First-principles data

- Pb7SSe4Te2 (C2/m), neutral Te vacancy, 42-atom cell: SCAN+rVV10 calculated widest gap in the density of states around EF 0.394 eV, calculated HOMO-LUMO gap 0.394 eV
- Ba₃PAs (Cmmm): hybrid DFT (HSE06) calculated widest gap in the density of states around EF 0.593 eV, calculated HOMO-LUMO gap 0.593 eV
- ScGeTaO6 (P42nm): hybrid DFT (HSE06) calculated widest gap in the density of states around EF 4.052 eV, calculated HOMO-LUMO gap 4.052 eV
- Ga₇AlSe₈ (P3m1): DFT (LDA) calculated widest gap in the density of states around EF 0.797 eV, calculated HOMO-LUMO gap 0.797 eV
- ScAs3S6 (P21/m), O substituting for S (site 2 of 6), 1 in 24: HSE06+D3(BJ) calculated widest gap in the density of states around EF 1.337 eV, calculated HOMO-LUMO gap 1.337 eV
- Hf₄ZrS₁₀ (C2/m), As substituting for S (site 1 of 5), 5% As-doped: DFT (LDA) calculated widest gap in the density of states around EF 0.446 eV, calculated HOMO-LUMO gap 0.000 eV
- Hf₃SSe₂Te₃, 2D sheet: HSE12 calculated widest gap in the density of states around EF 0.346 eV, calculated HOMO-LUMO gap 0.346 eV
- K₂YSbTe₄ (P2/m): sX-LDA calculated widest gap in the density of states around EF 1.415 eV, calculated HOMO-LUMO gap 1.415 eV
- orthorhombic ZnGeN2 (Pna21), W substituting for Ge, 1 in 8: DD-RSH-CAM calculated widest gap in the density of states around EF 2.288 eV, calculated HOMO-LUMO gap 0.990 eV, net spin magnetic moment per cell 2 Bohr magnetons, highest spin moment of any atom 0.991 Bohr magnetons; vs lab value: undoped ZnGeN2 (beta-NaFeO2-type orthorhombic, Pna21): band gap 3.4 eV (powder, UV-vis diffuse reflectance)
- BeCd₃Te₄ (I4̄2m), Cu substituting for Cd (site 1 of 2), substitution level 1/15: r2SCANh calculated widest gap in the density of states around EF 1.698 eV, net spin magnetic moment per cell 1 Bohr magnetons, highest spin moment of any atom 0.238 Bohr magnetons
- Ca₂MgPAs (Cmc2₁): r2SCANh calculated widest gap in the density of states around EF 2.181 eV, calculated HOMO-LUMO gap 2.181 eV
- InAlN₂ (R3m): hybrid DFT (HSE06) calculated widest gap in the density of states around EF 1.690 eV, calculated HOMO-LUMO gap 1.690 eV; vs lab value: Al0.5In0.5N (alloy, wurtzite, P63mc): optical gap 2.56 eV (film, sputtered on sapphire, degenerate n-type 10^20-10^21 cm-3, Burstein-Moss shifted)
- Cs₂PbGeBr₆ (I4/mmm), I substituting for Br, substitution level 1/18: hybrid DFT (HSE06) calculated widest gap in the density of states around EF 1.756 eV, calculated HOMO-LUMO gap 1.756 eV
- Cs₃As₂Cl₉ (P3̄m1), K substituting for Cs (site 2 of 2), 16.7% K-doped: DFT (PBEsol) calculated widest gap in the density of states around EF 2.386 eV, calculated HOMO-LUMO gap 2.386 eV
- CsSrF₃ (R3̄c): DFT (r2SCAN) calculated widest gap in the density of states around EF 7.267 eV, calculated HOMO-LUMO gap 7.267 eV
- Lu₂Si₂O₇ (P2₁/m), neutral O vacancy defect (site 3 of 5), 44 atoms/cell: hybrid DFT (HSE06) calculated widest gap in the density of states around EF 5.570 eV, calculated HOMO-LUMO gap 5.570 eV; vs lab value: undoped Lu2Si2O7 (C2/m): optical gap 7.15 eV (10 K, exciton peak in synchrotron VUV luminescence excitation)